{"compound": "TiHfPb2O6", "space_group": "P4/mmm", "method": "HSEsol", "computed direct band gap [eV]": 2.853}
{"compound": "ZnCd3SeTe3", "space_group": "R3m", "system": "P = 1 GPa", "method": "SCAN", "harmonic average of the effective mass of holes over crystal directions [m_e]": 0.211}
{"compound": "YLaSi2O7", "space_group": "C2", "method": "SevenNet-0 (machine-learned potential)", "min. optical phonon freq. at Γ (imag. as negative) [cm-1]": 66.16}
{"compound": "Mn2SrBa3O6", "space_group": "Cc", "method": "PBE+U", "lattice parameter a [angstrom]": 5.949, "unit-cell parameter b [angstrom]": 11.51, "c [angstrom]": 12.61, "β angle of the conventional unit cell [°]": 94.10}
{"compound": "PtOS", "space_group": "P4/nmm", "method": "HSE", "computed band-gap energy [eV]": 0.0}
{"compound": "PtFe6Mn", "space_group": "Cmmm", "system": "P = 1.5 GPa", "method": "PW91", "DOS near EF (about ±0.2 eV) [states/eV per atom]": 0.878, "spin polarisation near the Fermi level [%]": 14.15, "largest atomic spin magnetic moment [μ_B]": 2.603}
{"compound": "Ag2La", "space_group": "Imma", "system": "biaxially strained by +1% in the (010) plane", "method": "GGA-PBEsol", "DOS near EF (about ±0.2 eV) [states/eV per atom]": 0.848, "strain energy Es [meV/atom]": 1.415, "average in-plane stress (σxx + σyy)/2 (tensile > 0) [GPa]": 0.974}
{"compound": "Al5As2Sb3", "space_group": "R3m", "method": "PET-OMat-S (machine-learned potential)", "bulk modulus [GPa]": 55}
{"compound": "NbLuO4", "space_group": "Cmmm", "system": "P = 1.5 GPa", "method": "GGA-PBE", "harmonic average of the effective mass of holes over crystal directions [m_e]": 3.436}
{"compound": "Pt2Ni2SiGe3", "space_group": "Pm", "method": "MACE-MPA-0 (machine-learned potential)", "bulk modulus [GPa]": 142}
{"compound": "TaSn4Ge3", "space_group": "P3m1", "method": "AM05", "remark": "doubtful: it includes the strain energy of another functional's geometry", "E_f [eV/atom]": 0.5}
{"compound": "chalcopyrite AlAgSe2", "space_group": "I-42d", "system": "biaxially strained by -3% in the (100) plane", "method": "PBE0@PBE", "computed direct band gap [eV]": 2.836, "experimental value": "unstrained AlAgSe2 (chalcopyrite, I-42d): band gap = 2.55 eV"}
{"compound": "TiO2", "space_group": "P6222", "system": "+2% biaxial strain in the (10-10) plane", "method": "optB88-vdW", "strain energy Es [meV/atom]": 4.046, "average in-plane stress (σxx + σyy)/2 (tensile > 0) [GPa]": 1.683}
{"compound": "NbMoO5", "space_group": "Amm2", "system": "at 8 GPa", "method": "GGA-PBE", "net spin moment [μB/atom]": 0.1}
{"compound": "Al3Hf3C5", "space_group": "P63/mmc", "method": "GGA-PBEsol", "DOS near EF (about ±0.4 eV) [states/eV per atom]": 0.083}
{"compound": "NbTiSi2", "space_group": "Pmm2", "method": "PET-OMat-S (machine-learned potential)", "remark": "without LO-TO splitting", "maximum zone-center phonon frequency (no LO-TO splitting) [cm-1]": 405}
{"compound": "Al2Y2ScN5", "space_group": "R3m", "method": "GGA-PBEsol", "crystallographic density Dx [g/cm^3]": 4.096, "mean nearest-neighbour distance [angstrom]": 2.018, "lattice parameter a [angstrom]": 3.382, "c [angstrom]": 42.57, "average distance from the Y site to its 4 nearest neighbors [angstrom]": 2.196}
{"compound": "FeCl2", "space_group": "C2/m", "system": "on the lattice of MnCl2", "method": "HSEsol", "largest atomic spin magnetic moment [μ_B]": 3.638, "experimental value": "unstrained FeCl2 (hexagonal, R-3m): ordered moment = 4.4 μB (for Fe, neutron diffraction)"}
{"compound": "B2CTe", "space_group": "P3m1", "method": "GGA-PBE", "remark": "doubtful: it includes the strain energy of another functional's geometry", "E_f [eV/atom]": 0.8}
{"compound": "antiperovskite SnCa3O", "system": "+1.5% biaxial strain in (001), no Poisson relaxation", "method": "HSE", "computed direct band gap [eV]": 0.378}
{"compound": "wurtzite GaN", "space_group": "P63mc", "method": "GGA-PBEsol", "remark": "without LO-TO splitting", "maximum zone-center phonon frequency (no LO-TO splitting) [cm-1]": 677, "experimental value": "highest zone-centre phonon = 692 cm⁻¹ (300 K, inelastic x-ray scattering)"}
{"compound": "ZrSSe", "space_group": "P3m1", "method": "DFT-LDA", "computed band-gap energy [eV]": 0.3, "experimental value": "ZrSSe (alloy, P-3m1): band gap = 1.32 eV (optical absorption)"}
{"compound": "Al2CoO4", "space_group": "Fd-3m", "method": "GGA-PBEsol", "remark": "not the ground state; doubtful", "largest atomic spin magnetic moment [μ_B]": 2.352, "experimental value": "ordered moment = 1.9 μB (spinel, for Co, collinear, along [001])"}
{"compound": "wurtzite ZnS", "space_group": "P63mc", "system": "+2.4% uniaxial strain along [11-20]", "method": "PW91", "strain energy Es [meV/atom]": 2.883, "uniaxial stress (tension positive) [GPa]": 2.068}
{"compound": "Zr2LaNaO6", "space_group": "Cm", "method": "DFT-LDA", "E_f [eV/atom]": -3.5}
{"compound": "MoSiC2", "space_group": "R3m", "method": "GGA-PBE", "average volume per atom [Å³ per atom]": 12}
{"compound": "fcc Al", "method": "r²SCAN", "remark": "doubtful", "mean Fermi velocity ⟨vF⟩ [10⁵ m/s]": 15.16}
{"compound": "TaMoTe4", "space_group": "P-6m2", "method": "GGA-PBE", "remark": "doubtful: it includes the strain energy of another functional's geometry", "E_f [eV/atom]": -0.3}
{"compound": "SnSiO4", "space_group": "I41/a", "method": "rigid-ion Morse (force field)", "average volume per atom [Å³ per atom]": 10}
{"compound": "AgLiClBr", "space_group": "P3m1", "system": "+1% biaxial strain in the (10-10) plane", "method": "PET-OMAD-S (machine-learned potential)", "average volume per atom [Å³ per atom]": 25}
{"compound": "Hg2SSe", "space_group": "P3m1", "method": "PBEsol+D3", "bulk modulus [GPa]": 60}
{"compound": "CdB2HfO6", "space_group": "R-3", "method": "GGA-PBE", "remark": "doubtful: it includes the strain energy of another functional's geometry", "E_f [eV/atom]": -2.5}